DFT results

Q: What does DFT (r2SCAN) give for a (001)-oriented VMo2 surface [C2/m, monoclinic] (13.1 Å slab)?
A: The surface energy is 2.99 J/m².

Q: What does DFT (r2SCAN) give for a neutral Ni-on-Cr antisite (NiCr) in CrNi3 [P63/mmc, hexagonal] (cell size N_atoms = 24)?
A: The mean outward shift of the defect site's first shell of neighbours is -0.009 Å and the largest shift of a host atom is 0.022 Å.

Task: estimate the DFT (r2SCAN) result for a neutral K antisite on the Rb site (site 1 of 2) in monoclinic Rb₂KTlI₄ [#10] (32-atom simulation cell, with respect to the elemental phases).
Answer: formation energy 0.06 eV

Q: What does hybrid DFT (HSE06) give for Ce4Cu3PtIn2 [Amm2, orthorhombic] (remark: doubtful: the average over energy may be far from the value at the Fermi level itself, and can even change the other way)?
A: The density of states within about 0.4 eV of the Fermi level is 1.314 states/eV per atom.

Q: What does vdW-DF2 give for a (10-10)-oriented Ba2MgF6 surface [P-3m1, trigonal] (19.9 Å slab)?
A: The ionization energy is 6.31 eV.

Task: estimate the DFT (PBEsol) result for PdAg4Zn5 [P4/mmm, tetragonal].
Answer: volume 14.9 Å³ per atom

Task: estimate the DFT (PBEsol) result for substitutional Sn (SnB) (6-fold site) in alpha-B [R-3m, rhombohedral] (on 1 of 48 sublattice sites).
Answer: substitution energy 7.26 eV

Task: estimate the DFT (r2SCAN) result for F substituting for O (site 4 of 4) in Ba3TaSn2O9 [P4/mmm] (1 in 18).
Answer: lattice constant a 4.168 Å, lattice constant c 12.73 Å, mean distance from the doped site to its 2 nearest neighbours 2.295 Å and change in volume per atom 2.597 %

Q: What does hybrid DFT (HSE06) give for Sn-site Pb (PbSn) (site 4 of 5) in ordered Sn0.625Ge0.375O [Pmm2, orthorhombic] (on 1 of 10 sublattice sites) (remark: doubtful: it includes the strain energy of another functional's geometry)?
A: The substitution energy is 0.29 eV.

Q: What does DFT (PBEsol) give for a (100)-oriented CaNiO3 surface [I4/mcm, tetragonal] (10.1 Å slab) (remark: doubtful: the cell isn't fully relaxed)?
A: The density of states within about 0.2 eV of the Fermi level is 0.786 states/eV per atom, the spin polarisation near the Fermi level is -38.43 % and the largest spin moment on one atom is 0.200 μB.

Q: What does hybrid DFT (HSE06) give for the (11-20) surface of Ga3AlN4 [R3m] (6.3 Å film)?
A: The ionization energy is 6.42 eV.

Q: What does DD-r2SCANH give for a neutral Li interstitial in Mg4HfSnO8 [F-43m] (28-atom cell)?
A: The computed widest gap near the Fermi level is 3.948 eV and the computed gap between filled and empty levels is 0.000 eV.

Q: What does DFT (r2SCAN) give for a (100) film of Ni2AuZn (about 8 Å thick (on the ordered crystal's own axes), with Ag for the outermost Au) (remark: doubtful: the cells may be in different spin or electronic states, so their differences needn't come from the stated change)?
A: The work function is 4.58 eV.

Task: estimate the r2SCAN+SOC result for the (100) surface of Pt2AgZn2 [P4/mbm] (3.7 Å film).
Answer: density of states within about 0.2 eV of the Fermi level 0.384 states/eV per atom

Q: What does hybrid DFT (HSE06) give for a (11-20)-oriented NiAgAl3 surface [R3m, rhombohedral] (7.1 Å slab)?
A: The work function is 4.12 eV.

Q: What does DFT (r2SCAN) give for Sr-site Pb (PbSr) in BaSrMnO4 [I4mm, tetragonal] (on 1 of 4 sublattice sites)?
A: The substitution energy is 4.13 eV.

Task: estimate the DFT (r2SCAN) result for Sn3Ge2Si7 [Cm, monoclinic] (remark: doubtful: the average over energy may be far from the value at the Fermi level itself, and can even change the other way).
Answer: density of states within about 0.4 eV of the Fermi level 0.080 states/eV per atom

Q: What does TM give for the (10-10) surface of MoCr2 [P63/mmc] (8.2 Å film)?
A: The work function is 4.53 eV.

Task: estimate the DFT (LDA) result for Se substituting for S in MgSc3S [Pm-3m] (12.5% Se).
Answer: density of states within about 0.4 eV of the Fermi level 0.958 states/eV per atom

Q: What does HLE17 give for the (11-20) surface of SrAlSiH [P3m1] (12.6 Å film)?
A: The ionization energy is 4.77 eV.

Task: estimate the SOGGA result for B2 PtAl [Pm-3m, cubic].
Answer: Poisson's ratio (Hill average) 0.417

Q: What does hybrid DFT (HSE06) give for Se-site P (PSe) (6-fold site) in Y4Se3O2 [C2/m, monoclinic] (on 1 of 9 sublattice sites)?
A: The density of states within about 0.4 eV of the Fermi level is 0.220 states/eV per atom.

Experiment gives undoped SrTiO3 (Pm-3m) a band gap of 3.2 eV (powder, photoelectrochemical photocurrent spectrum).
Task: estimate the MS0 result for Y substituting for Ti in cubic SrTiO3 [Pm-3m] (1 in 8).
Answer: computed widest gap near the Fermi level 2.436 eV and computed gap between filled and empty levels 0.000 eV

Q: What does r2SCAN+rVV10 give for Mo3S2SeTe3 [Cm, monoclinic]?
A: The hole mass (harmonic mean over directions) is 1.149 m_e.

Q: What does rev-vdW-DF2 give for PdAuO2 [P63/mmc, hexagonal]?
A: The density of states within about 0.4 eV of the Fermi level is 0.575 states/eV per atom.

Q: What does BEEF-vdW give for a neutral vanadium monovacancy (v_V) in ScZnVO4 [Imma, orthorhombic] (cell size N_atoms = 28)?
A: The density of states within about 0.4 eV of the Fermi level is 0.243 states/eV per atom, the spin polarisation near the Fermi level is 98.44 %, the net spin moment of the cell is 3 μB and the largest spin moment on one atom is 1.118 μB.

Q: What does hybrid DFT (HSE06) give for Ti2PdAl8 [P4/mmm, tetragonal]?
A: The density of states within about 0.4 eV of the Fermi level is 0.372 states/eV per atom.

Q: What does hybrid DFT (HSE06) give for a (10-10)-oriented Sc2RuAl3 surface [P63/mmc, hexagonal] (4.6 Å slab)?
A: The work function is 3.54 eV.

Task: estimate the PBEsol+DMFT result for the (110) surface of Mg2RhAu [Fm-3m] (4.5 Å film).
Answer: largest lasting moment of a d shell in the paramagnet 0.035 μB, largest instantaneous moment of a d shell 0.929 μB and mass enhancement of the quasiparticles 1.064

Task: estimate the HSEsol result for a (010)-oriented MgHgZnS3 surface [Imm2, orthorhombic] (8.0 Å slab).
Answer: computed band gap 2.48 eV

Task: estimate the HISS result for CaAu2GaGe [P4/nmm, tetragonal].
Answer: density of states within about 0.4 eV of the Fermi level 0.338 states/eV per atom

Q: What does DFT (LDA) give for a neutral Sn vacancy (next to 3 Ge and 1 Sn) in SnSiGe2 [Pm] (32-atom cell, from the pure elements) (remark: doubtful: it includes the strain energy of another functional's geometry)?
A: The formation energy is 2.69 eV.